hybrid DFT (HSE06) run on BaSrAgAuO4 [#2] finished: formation energy = -1.4 eV per atom
MACE-MPA-0 (machine-learned potential) run on CsNaMoCl6 [#149], -2.4% equibiaxial strain in (0001) (remark: without LO-TO splitting) finished: highest zone-center phonon = 308 cm⁻¹
DFT (LDA) run on Tl3AsSe3 [R3m] (remark: doubtful: the gap is so narrow that the bands may be crossed or inverted) finished: calculated smallest direct gap = 0.063 eV; vs measured: band gap 1.3 eV
optB88-vdW run on SrNi2As2 [#139], +1.5% equibiaxial strain in (100) finished: density of states within about 0.2 eV of the Fermi level = 0.646 states/eV per atom, energy relative to the unstrained cell = 3.540 meV/atom, mean in-plane stress, positive in tension = 1.952 GPa
HISS run on LaPd2SbAs [#63] finished: volume = 21 Å³ per atom
DFT (r2SCAN) run on ordered Si0.5Ge0.5 [#4] finished: lowest optical phonon at the zone centre (negative if imaginary) = 75.30 cm⁻¹, mean electronic relative permittivity = 21.49, long-wavelength refractive index (mean over directions) = 4.636
DFT (LDA) run on Zr2Si [#189] finished: calculated band gap = 0.0 eV; vs measured: Zr2Si (tetragonal, I4/mcm): band gap 0 eV (metallic, no gap)
DFT (r2SCAN) run on HfSc3Ni2 [Fmm2] finished: density = 6.379 g/cm³, mean distance to the nearest neighbour = 2.690 Å, lattice constant a = 5.563 Å, lattice constant b = 8.782 Å, lattice constant c = 9.180 Å, mean distance from the Ni site to its 10 nearest neighbours = 2.732 Å
DFT (LDA) run on Sr2ZrSnO6 [#6] (remark: doubtful) finished: hole mass (harmonic mean over directions) = 3.870 m_e
DFT (r2SCAN) run on Nb5Ag [#123] finished: volume = 18 Å³ per atom
SevenNet-0 (machine-learned potential) run on Al5P3NSb [#160] finished: shear modulus (Hill average) = 23.91 GPa, Young's modulus (Hill average) = 65.46 GPa, elastic constant C11 = 105.6 GPa, elastic constant C12 = 65.92 GPa, elastic constant C13 = 65.24 GPa, elastic constant C33 = 158.0 GPa
DFT-PBEsol run on BaCuPF [#129] (remark: without LO-TO splitting) finished: highest zone-center phonon = 291 cm⁻¹
optB88-vdW run on Fr2MoAgBr6 [Fm-3m] finished: volume = 33 Å³ per atom
DFT-PBEsol run on In3GaP3Sb [#6] finished: formation energy = -0.1 eV per atom
HSE06+D3 run on HfRuI2Br4 [#12] (remark: doubtful) finished: calculated band gap = 2.7 eV
hybrid DFT (HSE06) run on Lu2AsBi [#166], +2.4% (0001) biaxial strain, out-of-plane dimension fixed (remark: without LO-TO splitting) finished: highest zone-center phonon = 151 cm⁻¹
DFT-PBEsol run on SnZrICl5 [#1] (remark: doubtful) finished: electron effective mass = 0.77 electron masses
DFT-PBEsol run on Lu2ScF9 [#148] finished: static dielectric constant = 15
PBE0@PBE run on chalcopyrite MgSiAs2 [#122] finished: calculated band gap = 2.4 eV; vs measured: band gap 1.83 eV
DFT-PBEsol run on NaAlS2 [#122] finished: elastic Debye temperature = 280.3 K
PET-OMat-S (machine-learned potential) run on ordered Mg0.8Zn0.2O [#71] (remark: without LO-TO splitting) finished: highest zone-center phonon = 593 cm⁻¹
hybrid DFT (HSE06) run on SrAgGa2Sn [#44] (remark: doubtful: it includes the strain energy of another functional's geometry) finished: formation energy = -0.4 eV per atom
WC run on BaSr4Ca [P4/mmm] (remark: without LO-TO splitting) finished: highest zone-center phonon = 135 cm⁻¹
AM05 run on SrMgAu2 [P4/mmm] finished: lowest optical phonon at the zone centre (negative if imaginary) = 63.53 cm⁻¹